rock salt vanadium monoxide
functional: r2SCANh
V/N: 9.8 Å³ per atom
experimental value: volume = 8.57 Å³/atom (diffraction)

pyrite-type ruthenium disulfide in Pa-3
functional: DFT (LDA)
V/N: 14.2 Å³ per atom
experimental value: volume = 14.72 Å³/atom (diffraction)

Cu3PS4 in Pmn21
functional: BLYP
V/N: 18.9 Å³ per atom
experimental value: volume = 17.52 Å³/atom (diffraction)

hexagonal FeGe in P6/mmm
functional: rVV10
V/N: 14.7 Å³ per atom
experimental value: FeGe (P213): volume = 12.89 Å³/atom (diffraction)

filled skutterudite PrRu4P12
functional: MS2
V/N: 15.4 Å³ per atom

cubic cadmium oxide in Fm-3m
functional: BLYP
V/N: 14.1 Å³ per atom
experimental value: volume = 12.94 Å³/atom (diffraction)

cadmium silicon phosphide chalcopyrite
functional: RPBE
V/N: 22.2 Å³ per atom

pyrite-type platinum diarsenide
functional: rev-vdW-DF2
V/N: 18.3 Å³ per atom
experimental value: volume = 17.70 Å³/atom (diffraction)